First-principles data

- orthorhombic platinum silicide: OFR2 calculated energy gap 0.00 eV [observed: band gap 0 eV (B31, a metal, no gap)]
- CsSiS3 (P-1, #2): DFT-HSE06 calculated energy gap 3.34 eV
- LiYC (F-43m, #216): DD-RSH-CAM calculated energy gap 1.36 eV
- Cs4SeTe (P4/mmm): DD-r2SCANH calculated energy gap 3.46 eV
- TiAl4 (I4/mmm, #139): DFT-PBEsol calculated energy gap 0.00 eV
- ScNbS4 (C2/m, #12): DFT-HSE06 calculated energy gap 1.26 eV
- CdSn2Se2Te (P3m1), +1.5% biaxial strain in the (0001) plane: HISS+SOC calculated energy gap 0.42 eV
- Ru3As7P5 (P1, #1), +3% uniaxial strain along [010]: DFT-r2SCAN calculated energy gap 0.86 eV
- monoclinic sodium azide: DD-r2SCANH calculated energy gap 7.79 eV
- gray As (R-3m): DFT-HSE06 calculated energy gap 0.00 eV [observed: As (Cmce): band gap 0.29 eV (quoted from a scanning tunnelling study)]
- Cs2PbBr4 (C2/m, #12), -2% biaxial strain in the (010) plane: DD-RSH-CAM calculated energy gap 4.77 eV
- In2Ga2AsSbP2 (Pm, #6), at 2 GPa: HISS calculated energy gap 1.16 eV
- LaCoPoO6 (P312, #149), +1.5% biaxial strain in the (0001) plane: HISS calculated energy gap 3.48 eV
- NbMo4 (Fmmm, #69): HSE12s calculated energy gap 0.00 eV
- high-temperature Ru2Ge3, at 12 GPa: DFT-HSE06 calculated energy gap 0.71 eV [observed: Ru2Ge3 (high-temperature, P-4c2) at ambient pressure: band gap 0.34 eV (thermal gap)]
- GeCd2Zn3O6 (R3, #146): HISS calculated energy gap 3.01 eV
- LaCuSb (I4_1md, #109), on the lattice of LaPtSb: DFT-PBEsol calculated energy gap 0.00 eV
- Al6N5P (P31m, #157), -1.2% biaxial strain in the (0001) plane: DFT-HSE06 calculated energy gap 4.49 eV
- VPdS2 (P-6m2): DFT-PBEsol calculated energy gap 0.00 eV
- LiScSSe (Cc): DFT-HSE06 calculated energy gap 3.30 eV
- ZrMoSi2 (P2_1/m, #11): r2SCAN+SOC calculated energy gap 0.00 eV
- Y4S4TeSe (C2/m): BEEF-vdW calculated energy gap 1.89 eV
- AlGa4As5 (R3m, #160): rev-vdW-DF2 calculated energy gap 0.49 eV [observed: Al0.2Ga0.8As (alloy, F-43m): band gap 1.76 eV (film, low temperature, -400 mV bias, photocurrent onset)]
- YNbO4 (yttrium niobate) (P2/c, #13), +2.4% uniaxial strain along [100]: DFT-HSE06 calculated energy gap 5.02 eV [observed: unstrained YNbO4 (monoclinic fergusonite, C2/c): band gap 4.55 eV (powder, UV-vis diffuse reflectance)]
- CsLi2As (R-3m): QSGW calculated energy gap 1.94 eV
- wurtzite-kesterite copper zinc silicon sulfide: DFT-HSE06 calculated energy gap 3.09 eV [observed: Cu2ZnSiS4 (β): optical gap 3.2 eV (powder, approximate, edge from α/β mixture, diffuse reflectance)]
- chalcopyrite AgAlSe2 (I-42d): DFT-HSE06 calculated energy gap 2.33 eV [observed: band gap 2.55 eV (chalcopyrite)]
- Y3Sc5O4 (C2, #5): DFT (LDA) calculated energy gap 0.00 eV
- LiYTe2 (R3m, #160): r2SCAN+D3(BJ) calculated energy gap 1.79 eV
- Zr4C3N (Pm-3m, #221), on the lattice of Ti4C3N: DFT-PBEsol calculated energy gap 0.00 eV
- Zr2Se (P6_3/mmc, #194), +0.5% biaxial strain in the (11-20) plane: DFT (LDA) calculated energy gap 0.00 eV
- Pb3Sn3SeS5 (Cm), -0.75% biaxial strain in the (100) plane: r2SCANh calculated energy gap 1.03 eV